Relaxed structures from a DFT study of Rh on Ge's site in GeO2 (P3121)

They can include metastable forms and reference structures, such as a clean host or a free molecule. Learned potentials proposed many of the starting structures, and made any amorphous part.

A periodic cell (Ge53O108Rh, atomic moments summing to 0.9 μB), relaxed in r2SCAN:
162
Lattice="7.4813 -4.3193 -11.3487 0 8.6387 -11.3487 7.4813 4.3193 11.3487" pbc="T T T"
O 8.024 2.444 -17.294
Ge 6.308 2.335 -16.932
O 5.718 3.935 -16.519
O 3.693 5.664 -15.608
O 8.707 5.651 -15.599
O 6.097 1.273 -15.537
Ge 7.216 -0.021 -15.099
Ge 4.736 4.338 -15.11
Ge 9.761 4.326 -15.11
O 6.274 7.278 -14.695
O 8.695 3.034 -14.575
O 11.22 7.293 -14.638
O 5.818 4.67 -13.752
O 10.843 4.671 -13.753
O 8.26 0.367 -13.731
Ge 6.542 6.212 -13.317
Ge 8.879 1.931 -13.214
Ge 11.471 6.237 -13.247
O 3.151 5.98 -12.81
O 8.206 5.979 -12.8
O 5.559 1.69 -12.724
O 5.743 6.896 -11.894
O 8.049 2.6 -11.803
O 10.658 6.901 -11.821
Ge 4.045 6.763 -11.5
Ge 8.973 6.677 -11.361
Ge 6.37 2.384 -11.318
O 3.403 8.38 -11.143
O 5.703 3.954 -10.857
O 8.325 8.243 -10.885
O 8.271 -0.513 -10.812
O 10.764 3.913 -10.844
O 13.31 8.244 -10.814
O 8.726 5.626 -9.964
O 3.746 5.826 -9.998
O 8.772 -3.153 -9.893
O 6.212 1.29 -9.943
O 11.177 1.274 -9.944
O 13.667 5.584 -9.94
Rh 2.331 8.227 -9.563
Ge 7.237 -0.061 -9.46
Ge 9.747 4.285 -9.452
Ge 4.689 4.399 -9.476
Ge 7.283 8.601 -9.503
Ge 12.238 8.6 -9.453
O 6.172 -1.37 -8.956
O 8.685 2.969 -8.971
O 3.635 3.076 -8.981
O 6.233 7.277 -9.016
O 11.201 7.256 -8.982
O 0.874 7.398 -8.652
O 8.227 0.337 -8.05
O 5.703 4.71 -8.066
O 3.394 8.792 -8.128
O 8.255 8.973 -8.077
O 10.741 4.652 -8.04
O 13.164 8.984 -8.002
Ge 8.857 1.906 -7.57
Ge 3.847 1.985 -7.596
Ge 11.366 6.225 -7.558
Ge 6.371 6.264 -7.577
Ge 6.359 -2.418 -7.547
Ge 1.261 6.164 -7.437
O 8.027 -2.659 -7.056
O 5.521 1.74 -7.106
O 10.527 1.668 -7.068
O 2.987 5.989 -7.087
O 8.034 6.01 -7.064
O 13.031 5.984 -7.033
O 10.545 -1.811 -6.22
O 5.541 -1.692 -6.156
O 3.016 2.638 -6.181
O 8.036 2.624 -6.181
O 13.026 2.579 -6.167
O 10.537 6.936 -6.17
O 5.513 6.956 -6.202
Ge 8.878 -1.962 -5.681
Ge 3.866 -1.936 -5.681
Ge 1.348 2.371 -5.684
Ge 6.359 2.397 -5.699
Ge 11.352 2.365 -5.672
Ge 3.844 6.693 -5.707
Ge 8.866 6.709 -5.671
O 3.179 -0.384 -5.226
O 8.308 -0.364 -5.209
O 0.701 3.932 -5.186
O 10.737 3.942 -5.189
O 5.731 3.962 -5.2
O 3.217 8.261 -5.212
O 8.244 8.278 -5.177
O 1.17 1.325 -4.269
O 6.198 1.31 -4.313
O 11.183 1.317 -4.261
O 8.69 5.649 -4.27
O 3.682 5.657 -4.284
O 6.172 9.957 -4.28
Ge 2.22 -0.003 -3.794
Ge 7.275 0.008 -3.824
Ge 12.245 -0.002 -3.782
Ge 4.723 4.325 -3.794
Ge 9.733 4.319 -3.785
Ge 7.242 8.656 -3.77
O 3.695 2.985 -3.309
O 8.695 2.984 -3.301
O 6.208 7.318 -3.285
O 11.175 7.333 -3.262
O 13.701 2.943 -3.247
O 8.665 11.647 -3.226
O 3.308 0.352 -2.455
O 13.26 0.334 -2.379
O 8.261 0.363 -2.403
O 5.745 4.683 -2.399
O 10.745 4.684 -2.385
O 8.257 9.018 -2.366
Ge 3.907 1.915 -1.916
Ge 8.896 1.925 -1.902
Ge 13.915 1.883 -1.854
Ge 6.388 6.241 -1.901
Ge 11.374 6.248 -1.883
Ge 8.931 10.563 -1.859
O 5.592 1.689 -1.453
O 0.617 1.605 -1.363
O 10.568 1.68 -1.414
O 3.073 5.996 -1.393
O 8.062 5.994 -1.416
O 5.674 10.36 -1.409
O 3.098 2.612 -0.514
O 8.072 2.612 -0.5
O 13.071 2.578 -0.466
O 5.578 6.908 -0.479
O 10.546 6.93 -0.48
O 8.174 11.194 -0.368
Ge 6.395 2.358 -0.029
Ge 11.39 2.352 -0.002
Ge 3.906 6.662 0.014
Ge 8.873 6.676 -0.003
Ge 6.454 10.995 0.047
Ge 1.472 2.246 0.06
O 5.753 3.911 0.489
O 10.751 3.917 0.487
O 8.239 8.236 0.51
O 6.218 1.271 1.349
O 11.185 1.27 1.378
O 8.679 5.613 1.392
Ge 4.72 4.244 1.883
Ge 9.733 4.293 1.881
Ge 7.21 8.562 1.909
O 3.672 2.903 2.333
O 8.692 2.966 2.377
O 6.158 7.229 2.37
O 5.715 4.61 3.298
O 10.744 4.719 3.262
O 8.206 8.907 3.328
Ge 3.849 1.811 3.708
Ge 8.856 1.907 3.781
Ge 6.347 6.18 3.783
O 5.526 1.634 4.237
O 10.528 1.676 4.275
O 8.024 5.962 4.272
O 8.005 2.584 5.168
Ge 6.324 2.351 5.639
O 5.727 3.932 6.136

A periodic cell (Ge53O108Rh, charge +2, atomic moments summing to 0.9 μB), relaxed in r2SCAN:
162
Lattice="7.4813 -4.3193 -11.3487 0 8.6387 -11.3487 7.4813 4.3193 11.3487" pbc="T T T"
O 7.885 2.451 -17.451
Ge 6.17 2.392 -16.993
O 5.659 3.989 -16.517
O 3.627 5.721 -15.614
O 8.638 5.67 -15.605
Ge 7.187 0.046 -15.113
Ge 9.685 4.343 -15.128
Ge 4.651 4.386 -15.108
O 6.162 7.345 -14.669
O 8.657 2.992 -14.648
O 11.162 7.302 -14.64
O 8.289 0.375 -13.798
O 5.692 4.735 -13.729
O 10.722 4.68 -13.744
Ge 6.376 6.292 -13.275
Ge 8.871 1.957 -13.235
Ge 11.35 6.246 -13.237
O 5.533 1.712 -12.783
O 3.014 5.993 -12.803
O 8.031 6.018 -12.764
O 5.526 6.992 -11.874
O 8.016 2.597 -11.835
O 10.528 6.937 -11.835
Ge 6.334 2.379 -11.357
Ge 3.87 6.668 -11.432
Ge 8.853 6.703 -11.354
Ge 11.351 2.386 -11.346
Ge 13.835 6.675 -11.319
O 3.074 8.262 -10.978
O 10.695 3.945 -10.869
O 5.696 3.953 -10.874
O 8.212 8.268 -10.872
O 8.26 -0.46 -10.829
O 13.247 8.257 -10.822
O 6.162 1.278 -9.986
O 11.139 1.308 -9.961
O 8.627 5.632 -9.967
O 3.67 5.734 -9.945
O 13.713 5.662 -9.867
O 8.904 -2.95 -9.811
Ge 7.206 -0.039 -9.466
Ge 4.681 4.338 -9.483
Ge 9.654 4.288 -9.483
Ge 7.201 8.627 -9.471
Ge 12.18 8.62 -9.457
Rh 2.213 8.38 -9.35
O 6.19 -1.4 -9.006
O 8.623 2.945 -9.002
O 3.642 2.999 -9.02
O 6.139 7.305 -8.994
O 11.127 7.284 -9.004
O 0.933 7.359 -8.991
O 8.191 0.34 -8.053
O 5.652 4.696 -8.058
O 10.645 4.654 -8.068
O 8.194 8.987 -8.056
O 3.331 8.937 -8.036
O 13.171 8.975 -8.034
Ge 6.312 -2.406 -7.558
Ge 3.851 1.939 -7.624
Ge 8.826 1.915 -7.579
Ge 11.256 6.229 -7.595
Ge 6.321 6.254 -7.587
O 7.983 -2.668 -7.052
O 5.507 1.721 -7.089
O 10.497 1.678 -7.076
O 7.978 6 -7.073
O 12.916 5.972 -7.055
O 2.906 5.801 -6.838
Ge 1.233 5.335 -6.648
O 2.973 2.687 -6.263
O 5.495 -1.664 -6.181
O 10.475 -1.717 -6.172
O 8.013 2.636 -6.187
O 12.981 2.629 -6.172
O 5.449 6.983 -6.231
O 10.469 6.95 -6.189
Ge 3.819 -1.892 -5.694
Ge 8.793 -1.926 -5.672
Ge 1.363 2.283 -5.721
Ge 6.341 2.42 -5.695
Ge 11.301 2.395 -5.676
Ge 8.803 6.706 -5.678
Ge 3.851 6.682 -5.596
O 0.784 4.025 -5.305
O 3.161 -0.324 -5.212
O 8.195 -0.342 -5.213
O 5.709 3.994 -5.207
O 10.683 3.967 -5.195
O 3.158 8.252 -5.214
O 8.164 8.274 -5.202
O 11.152 1.345 -4.262
O 6.152 1.368 -4.287
O 13.537 5.592 -4.267
O 8.628 5.657 -4.269
O 6.13 9.964 -4.263
O 1.209 1.409 -4.216
O 3.699 5.67 -4.161
Ge 2.212 0.007 -3.761
Ge 7.204 0.044 -3.8
Ge 12.185 0.004 -3.785
Ge 4.756 4.318 -3.757
Ge 9.678 4.329 -3.787
Ge 7.168 8.622 -3.789
O 13.805 2.908 -3.355
O 3.714 2.96 -3.34
O 8.652 2.989 -3.297
O 6.143 7.279 -3.298
O 11.129 7.339 -3.298
O 8.609 11.669 -3.277
O 3.245 0.349 -2.373
O 13.223 0.349 -2.396
O 8.225 0.369 -2.399
O 5.76 4.653 -2.351
O 10.713 4.695 -2.402
O 8.189 8.998 -2.396
Ge 3.923 1.919 -1.934
Ge 8.868 1.93 -1.899
Ge 13.877 1.894 -1.889
Ge 6.366 6.241 -1.881
Ge 11.331 6.264 -1.906
Ge 8.803 10.565 -1.909
O 5.58 1.659 -1.418
O 10.544 1.69 -1.422
O 3.049 6.003 -1.395
O 8.045 6.023 -1.409
O 5.532 10.3 -1.366
O 0.561 1.573 -1.327
O 3.093 2.626 -0.538
O 8.059 2.615 -0.483
O 13.03 2.656 -0.546
O 5.545 6.941 -0.48
O 10.529 6.954 -0.491
O 8.034 11.22 -0.462
Ge 1.452 2.331 -0.013
Ge 6.384 2.372 -0.011
Ge 11.364 2.386 -0.022
Ge 8.861 6.696 0.004
O 5.728 3.935 0.469
O 10.726 3.947 0.483
O 8.215 8.257 0.511
O 6.148 1.312 1.384
O 11.175 1.328 1.38
O 8.661 5.637 1.402
Ge 4.697 4.293 1.85
Ge 9.693 4.292 1.873
Ge 7.183 8.566 1.901
O 3.656 2.947 2.34
O 8.641 2.973 2.369
O 6.106 7.258 2.37
O 5.661 4.629 3.294
O 10.685 4.686 3.288
O 8.268 8.763 3.293
Ge 8.823 1.918 3.774
Ge 3.873 1.995 3.794
Ge 6.271 6.201 3.779
O 5.522 1.687 4.277
O 10.501 1.701 4.262
O 7.942 5.929 4.296
O 8.013 2.616 5.183
Ge 6.348 2.382 5.691
O 5.7 3.953 6.148

A periodic cell (Ge53O108Rh, charge +4, atomic moments summing to 0.9 μB), relaxed in r2SCAN with forces of up to 0.20 eV/Å left:
162
Lattice="7.4813 -4.3193 -11.3487 0 8.6387 -11.3487 7.4813 4.3193 11.3487" pbc="T T T"
O 7.964 2.406 -17.524
Ge 6.267 2.387 -16.995
O 5.761 3.981 -16.518
O 8.62 5.622 -15.727
O 3.717 5.719 -15.634
O 6.246 1.349 -15.532
Ge 7.207 -0.032 -15.151
Ge 9.69 4.324 -15.222
Ge 4.722 4.371 -15.125
O 8.696 2.912 -14.746
O 11.226 7.163 -14.658
O 6.17 7.345 -14.711
O 10.665 4.595 -13.779
O 8.314 0.306 -13.671
O 5.739 4.742 -13.73
Ge 6.427 6.306 -13.31
Ge 8.869 2.088 -13.217
Ge 11.381 6.123 -13.237
O 5.544 1.744 -12.786
O 8.092 6.047 -12.821
O 3.087 6.246 -12.71
Ge 8.783 -0.981 -12.299
O 7.963 2.743 -11.885
O 5.666 7.028 -11.865
O 10.593 6.847 -11.839
Ge 6.278 2.505 -11.377
Ge 8.901 6.692 -11.383
Ge 4.014 6.824 -11.349
O 8.314 -0.169 -10.852
O 5.647 4.077 -10.911
O 8.335 8.277 -10.872
O 3.791 8.654 -10.891
O 10.726 3.846 -10.837
O 13.244 8.164 -10.828
O 8.279 -3.435 -9.99
O 11.062 1.116 -9.957
O 6.108 1.417 -9.99
O 8.656 5.616 -10.005
O 3.718 5.886 -9.897
O 13.731 5.59 -9.792
O 1.143 8.289 -9.818
Ge 7.167 0.102 -9.513
Ge 9.68 4.292 -9.478
Ge 4.681 4.441 -9.475
Ge 7.34 8.624 -9.458
Ge 12.218 8.603 -9.451
O 6.242 -1.345 -9.121
O 8.64 2.953 -9.011
O 3.629 3.101 -9.034
O 6.233 7.337 -8.993
O 11.186 7.279 -8.946
O 8.162 0.381 -8.089
O 10.676 4.646 -8.064
O 5.707 4.723 -8.075
O 13.292 9.029 -8.102
O 8.314 8.979 -8.029
O 3.191 9.044 -7.947
Ge 3.874 2 -7.674
Ge 6.367 -2.322 -7.643
Ge 8.822 1.939 -7.579
Ge 11.304 6.202 -7.553
Ge 6.383 6.272 -7.59
O 8.085 -2.516 -7.206
O 10.483 1.644 -7.074
O 5.518 1.777 -7.114
O 8.031 6.01 -7.062
O 12.954 5.907 -6.986
O 5.672 10.234 -6.916
O 2.965 5.678 -6.828
Ge 1.282 5.254 -6.671
O 2.926 2.682 -6.32
O 5.466 7.011 -6.268
O 5.599 -1.62 -6.218
O 12.982 2.501 -6.165
O 8.025 2.665 -6.183
O 10.524 6.935 -6.153
O 10.525 -1.589 -6.123
Ge 1.349 2.186 -5.775
Ge 3.93 -1.868 -5.689
Ge 8.806 -1.878 -5.719
Ge 11.295 2.322 -5.66
Ge 6.348 2.455 -5.709
Ge 8.853 6.701 -5.659
Ge 3.879 6.66 -5.644
O 0.805 3.954 -5.281
O 3.176 8.251 -5.306
O 3.258 -0.313 -5.167
O 8.218 -0.31 -5.223
O 10.753 3.918 -5.174
O 5.707 4.031 -5.24
O 8.208 8.259 -5.158
O 11.154 1.238 -4.266
O 6.15 1.398 -4.301
O 8.671 5.641 -4.261
O 1.23 1.374 -4.234
O 3.753 5.746 -4.138
O 6.293 9.972 -4.115
Ge 12.195 -0.098 -3.802
Ge 7.197 0.064 -3.824
Ge 9.72 4.313 -3.793
Ge 4.778 4.355 -3.782
Ge 2.254 -0.009 -3.75
Ge 7.301 8.587 -3.683
O 13.709 2.922 -3.402
O 3.699 3.012 -3.373
O 8.7 2.96 -3.328
O 11.177 7.34 -3.319
O 6.214 7.293 -3.206
O 8.647 11.671 -3.231
O 13.223 0.287 -2.399
O 8.199 0.365 -2.404
O 5.765 4.618 -2.352
O 10.753 4.686 -2.407
O 3.205 0.421 -2.323
O 8.389 8.971 -2.337
Ge 3.931 1.981 -1.964
Ge 8.901 1.906 -1.932
Ge 13.753 1.878 -1.946
Ge 11.337 6.269 -1.921
Ge 6.393 6.186 -1.841
Ge 8.871 10.585 -1.849
O 0.502 1.867 -1.458
O 5.539 1.646 -1.38
O 10.563 1.642 -1.424
O 8.068 5.956 -1.379
O 2.959 5.89 -1.312
O 5.544 10.128 -1.322
O 2.957 2.796 -0.672
O 12.994 2.66 -0.576
O 8.097 2.622 -0.524
O 10.54 6.964 -0.504
O 5.523 6.809 -0.433
O 8.004 11.178 -0.43
Ge 6.453 2.324 -0.023
Ge 11.339 2.367 -0.013
Ge 8.883 6.673 0.011
Ge 3.86 6.59 0.065
Ge 6.327 10.875 0.07
O 5.711 3.859 0.443
O 10.713 3.932 0.473
O 8.163 8.205 0.514
O 6.283 1.318 1.413
O 11.206 1.308 1.389
O 8.687 5.641 1.429
Rh 2.764 0.845 1.694
Ge 4.68 4.147 1.816
Ge 9.721 4.295 1.887
Ge 7.155 8.446 1.933
O 3.776 2.601 2.335
O 8.679 2.98 2.412
O 6.091 7.106 2.368
O 5.534 4.473 3.324
O 10.759 4.724 3.254
O 8.239 8.621 3.337
Ge 8.94 1.912 3.794
Ge 6.226 6.049 3.782
Ge 4.03 1.935 4.047
O 10.633 1.751 4.24
O 7.897 5.758 4.301
O 8.171 2.597 5.243
Ge 6.542 2.343 5.821
O 5.777 3.89 6.17

A periodic cell (Ge23O48Rh, charge +1), relaxed in r2SCAN with forces of up to 0.18 eV/Å left:
72
Lattice="-4.9875 -8.6387 0 -9.9751 0 0 0 0 -11.3487" pbc="T T T"
Ge -10.998 -1.913 -11.307
O -9.225 -4.683 -10.835
O -4.249 -4.677 -10.828
O -1.651 -0.345 -10.82
O -6.404 -0.415 -10.732
O -8.797 -7.342 -9.985
O -6.278 -3.014 -9.98
O -13.601 -7.176 -9.88
O -11.251 -2.99 -9.933
Rh -7.895 -0.199 -9.694
Ge -2.769 -0.026 -9.478
Ge -10.259 -4.361 -9.441
Ge -5.277 -4.356 -9.414
O -11.341 -5.681 -9.028
O -6.315 -5.698 -8.977
O -8.904 -1.506 -8.951
O -3.78 -1.396 -9.031
O -11.91 -8.397 -8.105
O -6.798 -8.302 -8.041
O -9.252 -4.029 -8.018
O -4.276 -3.971 -8.019
Ge -11.242 -6.791 -7.659
Ge -3.621 -2.394 -7.581
Ge -6.217 -6.724 -7.528
Ge -8.635 -2.497 -7.424
O -9.567 -6.996 -7.125
O -1.958 -2.631 -7.052
O -4.55 -6.952 -7.031
O -6.944 -2.673 -7.025
O -11.996 -6.077 -6.232
O -7.095 -6.002 -6.19
O -4.451 -1.646 -6.21
O -9.464 -1.692 -6.111
Ge -8.777 -6.249 -5.728
Ge -3.679 -6.241 -5.675
Ge -6.096 -1.916 -5.656
Ge -1.185 -1.894 -5.647
O -9.315 -4.646 -5.214
O -4.255 -4.648 -5.196
O -6.783 -0.354 -5.22
O -1.782 -0.299 -5.215
O -8.909 -7.296 -4.302
O -13.787 -7.266 -4.239
O -11.314 -2.918 -4.215
O -6.245 -2.929 -4.221
Ge -12.737 -8.602 -3.791
Ge -7.797 -8.571 -3.823
Ge -5.204 -4.272 -3.756
Ge -10.238 -4.239 -3.76
O -11.278 -5.58 -3.293
O -6.257 -5.596 -3.275
O -3.76 -1.333 -3.325
O -8.784 -1.281 -3.247
O -11.704 -8.244 -2.395
O -6.804 -8.222 -2.404
O -9.201 -3.893 -2.364
O -4.134 -3.95 -2.376
Ge -11.06 -6.673 -1.933
Ge -6.129 -6.685 -1.899
Ge -3.444 -2.383 -1.948
Ge -8.538 -2.341 -1.864
O -4.469 -7.011 -1.371
O -9.396 -6.905 -1.424
O -6.847 -2.6 -1.435
O -1.772 -2.575 -1.42
O -11.913 -6.015 -0.522
O -6.913 -5.983 -0.481
O -4.268 -1.737 -0.508
O -9.279 -1.632 -0.385
Ge -3.617 -6.19 -0.079
Ge -5.926 -2.032 -0.053
Ge -8.587 -6.241 0

A periodic cell (Ge23O48Rh, charge +3, atomic moments summing to 1.8 μB), relaxed in r2SCAN with forces of up to 0.14 eV/Å left:
72
Lattice="-4.9875 -8.6387 0 -9.9751 0 0 0 0 -11.3487" pbc="T T T"
Ge -8.563 -6.246 -11.328
Ge -11.046 -1.899 -11.322
O -9.225 -4.677 -10.868
O -6.766 -0.398 -10.897
O -4.196 -4.604 -10.815
O -1.688 -0.33 -10.821
O -13.618 -7.197 -10.007
O -8.803 -7.316 -9.942
O -6.291 -2.956 -9.914
O -11.17 -2.902 -9.86
Ge -10.227 -4.326 -9.471
Rh -7.835 -0.076 -9.471
Ge -2.772 -0.014 -9.455
Ge -5.281 -4.332 -9.423
O -6.25 -5.74 -9.044
O -11.335 -5.646 -9.021
O -3.826 -1.355 -9.013
O -8.953 -1.227 -8.97
O -11.718 -8.268 -8.111
O -6.771 -8.3 -8.022
O -9.178 -4.2 -8.046
O -4.318 -3.968 -8.004
Ge -6.122 -6.729 -7.579
Ge -11.117 -6.586 -7.563
Ge -3.685 -2.382 -7.579
O -4.447 -6.937 -7.07
O -9.499 -7.007 -7.043
O -2.033 -2.641 -7.04
O -7.034 -2.825 -6.827
Ge -8.713 -3.258 -6.668
O -11.962 -5.979 -6.17
O -6.991 -5.937 -6.248
O -9.545 -1.812 -6.15
O -4.521 -1.617 -6.226
Ge -8.606 -6.307 -5.693
Ge -3.67 -6.198 -5.656
Ge -1.279 -1.861 -5.662
Ge -6.111 -1.935 -5.573
O -9.183 -4.567 -5.315
O -4.273 -4.621 -5.174
O -6.803 -0.355 -5.217
O -1.819 -0.263 -5.194
O -11.357 -2.943 -4.254
O -13.778 -7.235 -4.237
O -8.79 -7.201 -4.205
O -6.252 -2.924 -4.122
Ge -12.741 -8.581 -3.783
Ge -10.246 -4.2 -3.781
Ge -7.761 -8.573 -3.733
Ge -5.217 -4.29 -3.714
O -11.148 -5.65 -3.415
O -6.251 -5.643 -3.277
O -8.785 -1.276 -3.27
O -3.774 -1.313 -3.298
O -11.7 -8.223 -2.39
O -9.16 -3.907 -2.444
O -6.73 -8.265 -2.342
O -4.176 -3.955 -2.314
Ge -10.979 -6.674 -1.981
Ge -6.118 -6.689 -1.868
Ge -3.535 -2.361 -1.899
Ge -8.568 -2.338 -1.885
O -4.428 -6.964 -1.366
O -9.348 -6.94 -1.409
O -6.889 -2.621 -1.418
O -1.876 -2.624 -1.367
O -11.831 -5.92 -0.594
O -6.889 -5.971 -0.457
O -4.37 -1.651 -0.487
O -9.349 -1.69 -0.432
Ge -3.538 -6.042 -0.187
Ge -6.002 -2.047 -0.037

A periodic cell (Ge53O108Rh, charge +3, atomic moments summing to 1.8 μB), relaxed in r2SCAN with forces of up to 0.15 eV/Å left:
162
Lattice="7.4813 -4.3193 -11.3487 0 8.6387 -11.3487 7.4813 4.3193 11.3487" pbc="T T T"
O 7.911 2.457 -17.467
Ge 6.198 2.408 -16.994
O 5.691 4.007 -16.516
O 3.659 5.741 -15.609
O 8.636 5.668 -15.618
Ge 7.203 0.058 -15.116
Ge 9.696 4.347 -15.139
Ge 4.676 4.398 -15.111
O 8.671 2.994 -14.656
O 6.175 7.369 -14.664
O 11.177 7.295 -14.636
O 8.297 0.377 -13.789
O 10.734 4.678 -13.753
O 5.703 4.753 -13.72
Ge 6.398 6.307 -13.28
Ge 8.881 1.967 -13.239
Ge 11.365 6.24 -13.232
O 5.551 1.733 -12.783
O 3.022 6.024 -12.797
O 8.051 6.036 -12.764
O 5.547 7.001 -11.868
O 8.033 2.619 -11.838
O 10.548 6.939 -11.832
Ge 6.349 2.412 -11.363
Ge 3.91 6.617 -11.42
Ge 8.872 6.718 -11.351
Ge 13.844 6.674 -11.307
O 5.712 3.984 -10.871
O 10.712 3.957 -10.867
O 3.161 8.257 -10.911
O 8.23 8.283 -10.865
O 8.271 -0.357 -10.83
O 13.26 8.261 -10.822
O 6.157 1.328 -9.976
O 11.144 1.315 -9.96
O 8.641 5.649 -9.963
O 8.8 -2.931 -9.933
O 3.686 5.715 -9.931
O 13.749 5.677 -9.843
Ge 7.202 0.02 -9.451
Ge 4.709 4.329 -9.46
Ge 9.671 4.306 -9.481
Ge 7.22 8.632 -9.459
Ge 12.197 8.631 -9.455
Rh 2.184 8.518 -9.396
O 6.215 -1.373 -9.026
O 3.662 2.996 -9.006
O 8.641 2.963 -8.997
O 6.157 7.31 -8.984
O 11.145 7.298 -8.997
O 1.02 7.384 -8.964
O 10.661 4.668 -8.063
O 3.286 8.996 -8.056
O 8.207 0.368 -8.049
O 5.681 4.695 -8.04
O 8.214 8.992 -8.043
O 13.211 8.995 -8.049
Ge 6.326 -2.376 -7.573
Ge 3.869 1.941 -7.606
Ge 8.846 1.94 -7.569
Ge 11.276 6.242 -7.587
Ge 6.339 6.26 -7.575
O 8.012 -2.628 -7.091
O 5.526 1.723 -7.073
O 10.515 1.693 -7.067
O 7.996 6.008 -7.058
O 12.935 5.984 -7.049
O 2.935 5.785 -6.823
Ge 1.259 5.331 -6.64
O 2.987 2.691 -6.251
O 5.517 -1.634 -6.192
O 13.002 2.629 -6.163
O 8.032 2.657 -6.176
O 5.463 7 -6.227
O 10.488 6.968 -6.183
O 10.492 -1.711 -6.145
Ge 3.844 -1.872 -5.689
Ge 8.797 -1.918 -5.675
Ge 1.378 2.283 -5.712
Ge 6.358 2.438 -5.687
Ge 11.323 2.403 -5.666
Ge 8.825 6.721 -5.669
Ge 3.869 6.683 -5.589
O 0.801 4.028 -5.3
O 3.187 -0.307 -5.188
O 8.205 -0.332 -5.217
O 5.724 4.009 -5.195
O 10.705 3.976 -5.185
O 3.161 8.254 -5.231
O 8.187 8.288 -5.184
O 11.168 1.348 -4.255
O 6.177 1.393 -4.272
O 13.565 5.616 -4.262
O 8.65 5.674 -4.257
O 1.23 1.422 -4.199
O 6.147 9.963 -4.245
O 3.725 5.689 -4.14
Ge 12.194 -0.002 -3.789
Ge 7.223 0.061 -3.798
Ge 9.7 4.345 -3.778
Ge 7.187 8.622 -3.769
Ge 2.224 0.016 -3.744
Ge 4.778 4.334 -3.741
O 13.805 2.921 -3.386
O 3.725 2.98 -3.319
O 8.67 3.006 -3.286
O 6.167 7.275 -3.284
O 11.147 7.354 -3.301
O 8.613 11.685 -3.263
O 8.254 0.379 -2.401
O 13.24 0.35 -2.404
O 10.735 4.712 -2.393
O 8.2 9.009 -2.373
O 3.235 0.365 -2.336
O 5.782 4.652 -2.331
Ge 3.951 1.927 -1.929
Ge 8.889 1.941 -1.892
Ge 13.853 1.915 -1.919
Ge 6.387 6.241 -1.864
Ge 11.348 6.286 -1.904
Ge 8.805 10.58 -1.895
O 0.56 1.643 -1.369
O 5.596 1.653 -1.399
O 10.565 1.705 -1.414
O 3.054 6 -1.385
O 8.066 6.023 -1.395
O 5.546 10.289 -1.352
O 13.04 2.677 -0.558
O 3.116 2.623 -0.511
O 8.077 2.621 -0.474
O 5.558 6.942 -0.469
O 10.547 6.978 -0.489
O 8.047 11.243 -0.443
Ge 1.432 2.47 -0.101
Ge 6.405 2.373 0.003
Ge 11.378 2.407 -0.012
Ge 3.879 6.714 0.004
Ge 8.883 6.706 0.015
O 5.738 3.936 0.471
O 10.743 3.966 0.495
O 8.227 8.264 0.517
O 6.167 1.319 1.401
O 11.199 1.35 1.391
O 8.682 5.651 1.416
Ge 4.709 4.307 1.847
Ge 9.711 4.303 1.888
Ge 7.202 8.563 1.915
O 3.661 2.955 2.347
O 8.657 2.98 2.376
O 6.125 7.252 2.378
O 5.661 4.627 3.303
O 10.703 4.687 3.307
O 8.294 8.762 3.298
Ge 8.848 1.924 3.78
Ge 3.91 2.05 3.822
Ge 6.289 6.196 3.79
O 5.542 1.672 4.295
O 10.526 1.717 4.268
O 7.956 5.918 4.311
O 8.035 2.618 5.192
Ge 6.377 2.376 5.71
O 5.704 3.942 6.142

A periodic cell (Ge23O48Rh, charge +3, atomic moments summing to 1.8 μB), relaxed in r2SCAN with forces of up to 0.10 eV/Å left:
72
Lattice="-4.9875 -8.6387 0 -9.9751 0 0 0 0 -11.3487" pbc="T T T"
Ge -8.621 -6.261 -11.341
O -9.275 -4.684 -10.905
O -6.656 -0.418 -10.864
O -1.753 -0.334 -10.869
O -4.249 -4.632 -10.792
O -13.861 -7.324 -10.046
O -8.832 -7.314 -9.935
O -6.34 -3.008 -9.931
O -11.272 -2.923 -9.93
Rh -12.686 -8.547 -9.512
Ge -10.265 -4.293 -9.512
Ge -2.781 0 -9.462
Ge -5.293 -4.33 -9.373
O -6.28 -5.718 -8.979
O -11.299 -5.636 -8.968
O -8.715 -1.309 -8.98
O -3.833 -1.33 -8.973
O -6.721 -8.316 -8.067
O -9.19 -3.937 -8.134
O -11.79 -8.2 -7.989
O -4.281 -3.946 -7.995
Ge -3.612 -2.372 -7.56
Ge -6.113 -6.749 -7.542
Ge -11.04 -6.541 -7.488
Ge -8.575 -2.458 -7.455
O -9.396 -6.922 -7.076
O -4.411 -6.931 -7.101
O -6.883 -2.568 -7.073
O -1.935 -2.639 -7.093
O -6.915 -6.015 -6.154
O -9.454 -1.63 -6.2
O -4.407 -1.647 -6.155
O -11.932 -5.985 -6.105
Ge -3.653 -6.238 -5.656
Ge -1.161 -1.911 -5.683
Ge -8.577 -6.249 -5.633
Ge -6.058 -1.911 -5.621
O -9.27 -4.68 -5.227
O -4.268 -4.669 -5.162
O -6.751 -0.347 -5.193
O -1.779 -0.336 -5.209
O -13.809 -7.307 -4.265
O -8.832 -7.313 -4.254
O -11.287 -2.961 -4.274
O -6.308 -2.984 -4.25
Ge -12.758 -8.635 -3.784
Ge -10.264 -4.315 -3.803
Ge -5.285 -4.333 -3.758
Ge -2.803 -0.023 -3.801
O -6.359 -5.653 -3.308
O -11.324 -5.628 -3.291
O -3.826 -1.38 -3.334
O -8.813 -1.336 -3.314
O -11.769 -8.275 -2.357
O -6.79 -8.316 -2.382
O -9.238 -3.974 -2.403
O -4.282 -3.994 -2.325
Ge -11.081 -6.711 -1.926
Ge -6.209 -6.727 -1.919
Ge -8.642 -2.397 -1.915
Ge -3.585 -2.417 -1.933
O -6.948 -2.639 -1.451
O -9.43 -6.97 -1.396
O -4.508 -6.96 -1.434
O -1.924 -2.653 -1.409
O -11.93 -6.078 -0.473
O -6.944 -6.021 -0.48
O -9.406 -1.692 -0.479
O -4.408 -1.726 -0.503
Ge -3.669 -6.083 -0.194
Ge -6.042 -2.124 -0.064
Ge -1.129 -1.902 -0.023
